Simulation summary

* skippenite (Bi2Se2Te) (space group R-3m, #166): LDA calculated lowest direct band-gap energy E_dir 0.559 eV [experimental value: Bi2Se2Te (alloy, R-3m): band gap 0.25 eV (ARPES at 10-80 K)]
* tetragonal Cu2TlTe2 (100) (space group I4/mmm, #139), film thickness 7.8 Å: r2SCAN calculated VBM–CBM gap 0.00 eV
* orthorhombic AgCuS (space group Cmcm, #63): PBEsol calculated largest Eg near the Fermi energy 0.217 eV, calculated energy gap between occupied and unoccupied states 0.217 eV [experimental value: AgCuS (room-temperature orthorhombic (beta), Cmc21): band gap 0.9 eV (optical diffuse reflectance)]
* tetragonal WMoO6 (space group P4mm, #99), Vac_{W} (q = 0), 32-atom supercell, referenced to the pure elements: PBEsol formation enthalpy 16.32 eV
* cubic YSc3Cu4 (space group Im-3m, #229): LDA volume 16.6 Å³/atom
* FeCoNi (space group Imm2), (100) surface, 3.6 Å film: SevenNet-l3i5 (machine-learned potential) surface energy γ 2.32 J/m²
* half-Heusler TaFeSb (space group F-43m): r2SCAN electron band mass 0.35 mₑ
* cubic Sc2ZnO4 (space group Fd-3m, #227): PBEsol electron band mass 0.43 mₑ
* rhombohedral La4HfTi3O14 (space group R-3m, #166): MACE-MPA-0 (machine-learned potential) bulk modulus K 179 GPa
* cubic Fe (space group Fm-3m, #225), Vac_{Fe} (q = 0), 27-atom supercell, referenced to the pure elements: MEAM (force field) formation enthalpy 1.80 eV [experimental value: Fe (α, Im-3m): vacancy formation energy 1.6 eV (paramagnetic)]
* monoclinic GeSi5N8 (space group Pm, #6), Vac_{N} (q = 0) (site 6 of 8), 28 atoms per supercell: RPBE (remark: doubtful) cell spin magnetic moment 0.499 μ_B, highest spin magnetic moment among all atomic sites 0.112 μ_B
* cubic Cu (110) (space group Fm-3m, #225), film thickness 7.5 Å: WC (remark: doubtful: it includes the strain energy of another functional's geometry) surface energy γ 1.87 J/m² [experimental value: Cu (Fm-3m): mean surface energy 1.72 J/m² (at melting point)]
* rhombohedral ZrTaC2 (space group R-3m, #166): PBEsol formation energy from the elements -0.85 eV per atom
* CuAu-I AlGaAs2: PBE unit-cell edge length a 4.071 Å, lattice constant c 5.741 Å
* NiSi2 (space group Fm-3m), (110) surface, 17.3 Å film: PBEsol calculated VBM–CBM gap 0.00 eV
* rhombohedral NaSn2As2 (11-20) (space group R-3m, #166), film thickness 6.1 Å: PBE surface energy γ 0.55 J/m²
* tetragonal Na3VO4 (space group I-42m, #121), Sn_{V}, 1/4 substitution: PBE0+D3(BJ) calculated energy gap between occupied and unoccupied states 0.000 eV, cell spin magnetic moment 1 μ_B, highest spin magnetic moment among all atomic sites 0.238 μ_B
* Sb2Se2Te (space group R-3m), sheet, 2 layers: PBE+D3(BJ) cleaving energy 0.44 J/m²
* orthorhombic Hf2TiC3 (space group Immm, #71): PBEsol unit-cell edge length a 3.194 Å, b-axis lattice constant 4.524 Å, lattice constant c 9.569 Å, density 10.59 g/cc, mean nearest-neighbour distance 2.236 Å, separation of the closest pair of atoms 2.219 Å
* orthorhombic InAl2P2As (100) (space group Imm2, #44), film thickness 4.0 Å: PBE ionization potential (IP) 5.85 eV
* monoclinic InGa5Te6 (space group Cm, #8), nanosheet, 1-layer-thick film: r²SCAN+rVV10 ionization potential (IP) 5.53 eV
* tetragonal Pb2SSe (space group P4mm, #99): PBE formation energy from the elements -0.55 eV per atom
* WC-type NbN, (0001) biaxial strain, ε∥ = -0.5%: PBE unit-cell edge length a 2.945 Å, lattice constant c 2.888 Å [experimental value: unstrained NbN (WC type, P-6m2): a = 2.95, c = 2.772 Å (N-deficient, NbN0.80-NbN0.90)]
* trigonal Al2PAs (space group P3m1, #156), (0001) biaxial strain, ε∥ = +1.2%: PBE calculated largest Eg near the Fermi energy 1.688 eV, calculated energy gap between occupied and unoccupied states 1.688 eV
* monoclinic Nb2AsP (space group Pc, #7): PET-OMAD-S (machine-learned potential) formation energy from the elements -0.90 eV per atom
* rhombohedral Pb3CdSe4 (space group R-3m, #166), Al_{Pb} (site 1 of 2), 1/12 substitution: PBEsol calculated largest Eg near the Fermi energy 0.234 eV, calculated energy gap between occupied and unoccupied states 0.000 eV
* GeH, Vac_{H} (q = 0) in a sheet, 36 atoms per supercell: PBEsol height difference Δz between the highest and lowest atoms 3.919 Å, avg. 1NN radial relaxation around the defect (+ outward, − inward) -0.808 Å, max. displacement of host atoms 0.808 Å
* Al2AsSb (space group P3m1), (11-20) surface, 4.2 Å film: PBE conduction band minimum below the vacuum level 3.73 eV
* monoclinic Hf2S2SeTe (space group Pm, #6): PBE+D3(BJ) volume 24.2 Å³/atom
* reidite (ZrSiO4) (space group I4_1/a, #88), (001) face, film thickness 10.6 Å: PBE mean nearest-neighbour distance 1.743 Å, film thickness measured between the outermost atomic centers 9.687 Å, separation of the closest pair of atoms 1.667 Å
* monoclinic CoNiGeSi (100) (space group P2_1, #4), film thickness 13.5 Å: PBEsol surface energy γ 1.12 J/m²
* rhombohedral CoCu3 (11-20) (space group R-3m, #166), film thickness 7.5 Å: PBEsol work function Φ 4.54 eV